First-principles data

compound	space group	case	functional	result	observed
In4PAs3	I-42m	-	GFN1-xTB (tight binding)	shear modulus (VRH average) 15.58 GPa; Hill-averaged Young's modulus 42.79 GPa; C11 70.14 GPa; C12 49.13 GPa; C13 49.18 GPa; C33 69.98 GPa	-
YPbPSe	P4/mmm	on the lattice of YPbPS	MACE-MPA-0 (machine-learned potential)	shear modulus (VRH average) 34.38 GPa; Hill-averaged Young's modulus 90.05 GPa; C11 119.9 GPa; C12 82.55 GPa; C13 31.74 GPa; C33 178.4 GPa	-
SnO2	R32	-	LDA	shear modulus (VRH average) 7.56 GPa; Hill-averaged Young's modulus 20.70 GPa; C11 28.84 GPa; C12 13.65 GPa; C13 27.83 GPa	SnO2 (P42/mnm): Young's modulus 263 GPa (298 K); SnO2 (cassiterite (rutile structure), P42/mnm): shear modulus 101.8 GPa (298 K, isotropic average)
In2GaAl3P6	Cm	-	PET-MAD-S 1.6 (machine-learned potential)	shear modulus (VRH average) 41.49 GPa; Hill-averaged Young's modulus 105.2 GPa	-
In3AlP4	P3m1	-	PBEsol	shear modulus (VRH average) 34.16 GPa; Hill-averaged Young's modulus 88.32 GPa; C11 119.8 GPa; C12 51.40 GPa; C13 38.89 GPa	-
SiGe	Imm2	-	PET-OMAD-S (machine-learned potential)	shear modulus (VRH average) 45.20 GPa; Hill-averaged Young's modulus 113.3 GPa	-
wurtzite ZnO	-	-	PBE+D3(BJ)	shear modulus (VRH average) 39.29 GPa; Hill-averaged Young's modulus 107.5 GPa; relative energy vs. the sphalerite-type polymorph -6.27 meV per atom; VRH Poisson's ratio 0.368; polycrystalline longitudinal elastic wave velocity vl 5.797 km/s	shear modulus 44.2 GPa, Young's modulus 122 GPa (hexagonal, polycrystal, 293 K), Poisson's ratio 0.36 (polycrystal, 298 K), longitudinal speed of sound 6.4 km/s (zincite)
Rh2Ni	P-3m1	-	MACE-MPA-0 (machine-learned potential)	shear modulus (VRH average) 120.6 GPa; Hill-averaged Young's modulus 311.4 GPa; C11 434.5 GPa; C12 170.0 GPa; C13 148.8 GPa; C33 434.5 GPa	-
ScAlN2	P3m1	-	PBE	shear modulus (VRH average) 66.16 GPa; Hill-averaged Young's modulus 174.3 GPa; C11 263.4 GPa; C12 109.7 GPa; C13 119.0 GPa	-
TlCl	Cmcm	-	PET-MAD-S 1.6 (machine-learned potential)	shear modulus (VRH average) 7.04 GPa; Hill-averaged Young's modulus 18.73 GPa; relative energy E_rel vs. the CsCl-type polymorph 0.42 meV per atom; VRH Poisson's ratio 0.330; polycrystalline longitudinal elastic wave velocity vl 2.070 km/s; transverse wave speed cT in a polycrystalline solid 1.043 km/s	TlCl (CsCl type, Pm-3m): Poisson's ratio 0.33 (300 K, Hill average from single-crystal constants, ultrasonic pulse), transverse speed of sound 1.147 km/s (300 K, Hill average from single-crystal constants, ultrasonic pulse); TlCl (Pm-3m): shear modulus 9 GPa, Young's modulus 24 GPa, longitudinal speed of sound 2.26 km/s (298 K)
PtAs	P6_3/mmc	-	PET-OMat-S (machine-learned potential)	shear modulus (VRH average) 16.17 GPa; Hill-averaged Young's modulus 46.70 GPa; max. Γ phonon freq. (computed cell) 199.7 cm⁻¹; VRH Poisson's ratio 0.445	-
Pb4CI4	I4/mmm	-	PET-MAD-S 1.6 (machine-learned potential)	shear modulus (VRH average) 9.05 GPa; Hill-averaged Young's modulus 24.94 GPa; C11 47.68 GPa; C12 22.94 GPa; C13 29.20 GPa; C33 46.95 GPa	-
Ga4PN3	P-43m	-	MACE-MPA-0 (machine-learned potential)	shear modulus (VRH average) 51.83 GPa; Hill-averaged Young's modulus 131.4 GPa; C11 140.9 GPa; C12 70.96 GPa; C44 67.47 GPa; VRH Poisson's ratio 0.268	-
PdNi3	Cmmm	-	MACE-MPA-0 (machine-learned potential)	shear modulus (VRH average) 87.27 GPa; Hill-averaged Young's modulus 228.2 GPa; VRH Poisson's ratio 0.307; polycrystalline longitudinal elastic wave velocity vl 5.706 km/s; transverse wave speed cT in a polycrystalline solid 3.011 km/s; θD from the mean sound velocity 435.5 K	-
HgCd3S2Se2	Pmm2	-	PBEsol	shear modulus (VRH average) 15.83 GPa; Hill-averaged Young's modulus 43.44 GPa; VRH Poisson's ratio 0.372; polycrystalline longitudinal elastic wave velocity vl 3.623 km/s; transverse wave speed cT in a polycrystalline solid 1.636 km/s	-
BaAuBi	P6_3/mmc	-	r2SCAN	shear modulus (VRH average) 24.15 GPa; Hill-averaged Young's modulus 61.22 GPa; C11 100.2 GPa; C12 47.91 GPa; C13 19.49 GPa; C33 53.21 GPa	-
MgAgP	P-62m	-	PET-OMat-S (machine-learned potential)	shear modulus (VRH average) 18.85 GPa; Hill-averaged Young's modulus 52.39 GPa; C11 117.9 GPa; C12 79.42 GPa; C13 49.73 GPa; C33 122.5 GPa	-
InP	R-3m	-	GFN1-xTB (tight binding)	shear modulus (VRH average) 18.62 GPa; Hill-averaged Young's modulus 49.73 GPa; C11 66.71 GPa; C12 34.68 GPa; C13 36.70 GPa; C33 120.3 GPa	InP (F-43m): shear modulus 34.3 GPa (isotropic average of measured elastic constants), Young's modulus 89 GPa
GaSc5N6	P-6m2	-	PET-MAD-S 1.6 (machine-learned potential)	shear modulus (VRH average) 70.00 GPa; Hill-averaged Young's modulus 183.1 GPa; VRH Poisson's ratio 0.308; polycrystalline longitudinal elastic wave velocity vl 7.901 km/s; transverse wave speed cT in a polycrystalline solid 4.162 km/s; θD from the mean sound velocity 589.8 K	-
TiPtPd2Ge2	P2/m	-	PET-OMAD-S (machine-learned potential)	shear modulus (VRH average) 33.19 GPa; Hill-averaged Young's modulus 93.17 GPa	-
Mg3AsH3	Pm-3m	-	PET-OMat-S (machine-learned potential)	shear modulus (VRH average) 34.06 GPa; Hill-averaged Young's modulus 82.90 GPa; C11 102.5 GPa; C12 22.00 GPa; C44 30.47 GPa	-
GaNO4	P3221	-	SevenNet-l3i5 (machine-learned potential)	shear modulus (VRH average) 31.49 GPa; Hill-averaged Young's modulus 82.98 GPa; C11 102.6 GPa; C12 49.94 GPa; C13 56.04 GPa; C33 175.4 GPa	-
Cu	Fm-3m	-	SevenNet-0 (machine-learned potential)	shear modulus (VRH average) 37.85 GPa; Hill-averaged Young's modulus 104.3 GPa; C11 175.8 GPa; C12 126.6 GPa; C44 50.50 GPa	shear modulus 44 GPa (approximate), Young's modulus 130 GPa (fcc), C11 169 GPa (cubic, 298 K), C12 122 GPa, C44 75.3 GPa
Fe3Co5	Amm2	-	MEAM (force field)	shear modulus (VRH average) 76.00 GPa; Hill-averaged Young's modulus 202.9 GPa	-